Zr3N (R-3c), -2.25% biaxial strain in the (0001) plane, other dimensions held by GGA-PBEsol -> lowest optical phonon at the zone centre (negative if imaginary) 109.3 cm⁻¹
CaSnGe2 (P4/mmm) by AM05 -> formation energy -0.3 eV per atom
fluorite-type MgF₂ by MACE-MPA-0 (machine-learned potential) -> volume 10 Å³ per atom [measured: MgF2 (P42/mnm): volume = 10.88 Å³/atom (diffraction)]
hexagonal LiO (#194), uniaxial [11-20] strain of +1%, laterally clamped by PET-MAD-S 1.6 (machine-learned potential) -> energy relative to the unstrained cell 0.452 meV/atom, uniaxial stress, positive in tension 1.832 GPa